First-principles data

compound	space group	case	functional	remark	result	expt.
rutile-type IrO₂	-	at 6 GPa	GGA-PBEsol	-	relative volume variation -1.941 %	-
B1 ScP	-	-	r2SCAN meta-GGA	-	room-temperature resistivity 15.3 μΩ cm	-
Hf₂Pd	I4/mmm	-0.5% biaxial strain in the (001) plane	GGA-PBEsol	-	lowest optical-branch frequency at the BZ center (negative for an imaginary mode) 116.4 1/cm; ab-plane electron-phonon resistivity at 300 K 15.30 μΩ cm; phonon-limited resistivity along the c axis at 300 K 17.29 μΩ cm; electron-phonon coupling constant λ 0.335; electron MFP at 300 K 8.817 nm	-
zinc-blende BeSe	F4̄3m	-	GGA-PBE	-	mh* (harmonic average over directions) 0.359 mₑ	-
NaCl-type NaH	-	-	GGA-PBEsol	without LO-TO splitting	highest optical phonon frequency at Γ 522 1/cm	highest zone-centre phonon 500.3 cm⁻¹ (powder, zone-centre TO phonon)
B2 CoAl	Pm3̄m	+2.25% biaxial strain in the (111) plane	GGA-PBEsol	-	room-temperature resistivity 4.3 μΩ cm	unstrained CoAl (Pm-3m): resistivity 14 μΩ cm (295 K)
zinc-blende GaP	F4̄3m	at 2 GPa	GGA-PBEsol	-	calculated bandgap energy 1.42 eV	GaP (F-43m): band gap 2.25 eV (p-type)
fergusonite LaNbO4	C2/c	-	GGA-PBEsol	-	calculated bandgap energy 3.60 eV	band gap 4.35 eV (monoclinic fergusonite, powder, UV-vis diffuse reflectance)